First-principles data

B19 MoIr, (001)-plane biaxial strain: +2% / vdW-DF2 (remark: doubtful: differences from other cells or methods may come from unequal k-meshes, smearings or other settings; without LO-TO splitting) / highest phonon wavenumber at q = 0 (without LO–TO splitting): 192 cm⁻¹
NbWMoS6 [Cm] / optB88-vdW / density of states within about 0.4 eV of the Fermi energy: 0.330 states/eV per atom
Cd5ZnSeS3Te2 [Cm], -1% biaxial strain in the (010) plane / PBEsol (remark: without LO-TO splitting) / highest phonon wavenumber at q = 0 (without LO–TO splitting): 298 cm⁻¹
trigonal Zr2SSeTe2 [P3m1, #156], (0001)-plane biaxial strain: -1% / r2SCAN+rVV10 / εzz (z normal to the (0001) plane): 0.643 %
rhombohedral Al2SeS [R3m, #160] / r2SCAN+rVV10 (remark: doubtful: it includes the strain energy of another functional's geometry) / heat of formation: -0.57 eV atom⁻¹
rhombohedral AgRhSe2 [R-3m, #166] / PBEsol / density of states within about 0.2 eV of the Fermi energy: 0.372 states/eV per atom / Fermi-surface average of vF: 3.113 10⁵ m/s / VRH shear modulus G: 10.56 GPa / Young's modulus (Voigt–Reuss–Hill average): 30.45 GPa / second-order elastic constant C11: 108.9 GPa / second-order elastic constant C12: 84.55 GPa
rhombohedral BaAgZnIn [R3m, #160] / TM / density of states within about 0.2 eV of the Fermi energy: 0.767 states/eV per atom / Fermi-surface average of vF: 3.917 10⁵ m/s
tetragonal NaCdPS4 [I-4, #82] / LDA / average volume per atom: 24.8 Å^3/atom
tetragonal GeSiC2 [P-4m2, #115], at 5 gigapascals / GFN1-xTB (tight binding) / average volume per atom: 11.5 Å^3/atom
tetragonal Ba2P [I41/amd, #141] / HSE06 / calculated E_gap: 0.00 eV
NaFePb2O6 [R3] / r2SCAN / lowest ω_opt(Γ) (< 0 if imaginary): 91.48 cm⁻¹
rhombohedral Cu2InSnSb2 [R3m, #160], at the lattice parameters of Au2InSnSb2 / PBEsol / mean nearest-neighbor separation: 2.850 angstrom / average distance from the Cu site to its 8 nearest neighbors: 2.900 angstrom
tetragonal BeSe [P4/nmm, #129] / HSE06+BSE / refractive index at 589 nm including excitonic effects: 2.518
CuAgHgSnS4 [I-4] / r2SCAN / heat of formation: -0.37 eV atom⁻¹
hexagonal AuAl [P63/mmc, #194] / PBEsol / heat of formation: -0.34 eV atom⁻¹; vs expt.: AuAl (phase not stated): formation enthalpy -18.5 kcal/mol (298 K)
Mn5Si [Cmmm] / PBEsol / length of lattice vector a: 3.868 angstrom / lattice parameter b: 8.481 angstrom / cell parameter along the c axis: 3.873 angstrom / density: 7.914 g/cm^3 / mean nearest-neighbor separation: 2.388 angstrom / minimum first-shell distance around Mn: 2.379 angstrom
rhombohedral Cd2In3GaO8 [R-3m, #166] / PBEsol / bulk modulus K: 146 GPa
orthorhombic Zr2Ti3VO2 [Imm2, #44], -2.4% axial strain in the [010] direction / PET-MAD-S 1.6 (machine-learned potential) / average volume per atom: 14.3 Å^3/atom
tetragonal ZrNbRu [I4mm, #107], at the lattice parameters of TaNbRu / r2SCAN / lowest ω_opt(Γ) (< 0 if imaginary): 169.6 cm⁻¹
cubic CaLiLuIn [F-43m, #216] / PBEsol / bulk modulus K: 42 GPa
orthorhombic Co3Al2Ge [Cmmm, #65] / PET-OMat-S (machine-learned potential) (remark: without LO-TO splitting) / highest phonon wavenumber at q = 0 (without LO–TO splitting): 359 cm⁻¹
tetragonal BaCaLa2Rh [P4/mmm, #123] / optB88-vdW / bulk modulus K: 39 GPa
Mg3VRh4 [P4/mmm] / MACE-MPA-0 (machine-learned potential) / lowest ω_opt(Γ) (< 0 if imaginary): 88.24 cm⁻¹
MgRh5 [R32], +1.2% biaxial strain in the (0001) plane / PBEsol / average volume per atom: 14.0 Å^3/atom
orthorhombic Nb2Ga5Pd [C222, #21] / MACE-MPA-0 (machine-learned potential) / VRH shear modulus G: 59.17 GPa / Young's modulus (Voigt–Reuss–Hill average): 155.5 GPa / highest Γ-point phonon frequency of the simulation cell: 206.5 cm⁻¹ / mixing energy relative to NbPd3 and NbGa3 in the I4/mmm structure: -27.31 meV atom⁻¹ / Poisson's ratio (Hill): 0.314 / polycrystalline longitudinal sound velocity: 5.094 km s⁻¹
orthorhombic ZnHg3Te4 [Amm2, #38] / HSE06 / calculated minimum direct band gap: 0.379 eV
tetragonal Li2ScGaS4 [I-4, #82] / PBEsol (remark: doubtful) / hole effective mass mh* harmonically averaged over directions: 1.640 m_e
monoclinic Rh3Cu6In2Sn [C2/m, #12] / MACE-MPA-0 (machine-learned potential) / bulk modulus K: 142 GPa
ilmenite-type ZnGeO3 [R-3, #148] / HSE06 / average volume per atom: 9.9 Å^3/atom
trigonal Ti6O [P-31m, #162] / CHGNet 0.3.0 (machine-learned potential) / average volume per atom: 15.5 Å^3/atom; vs expt.: volume 15.43 Å³/atom (diffraction)
CaO4Br2 [Ccce] / rVV10 / heat of formation: -1.03 eV atom⁻¹
orthorhombic Ta4Nb4MnFe [Cmmm, #65], +1.6% axial strain in the [010] direction / r2SCAN / density of states within about 0.2 eV of the Fermi energy: 0.679 states/eV per atom / σ (uniaxial, tension positive): 3.649 GPa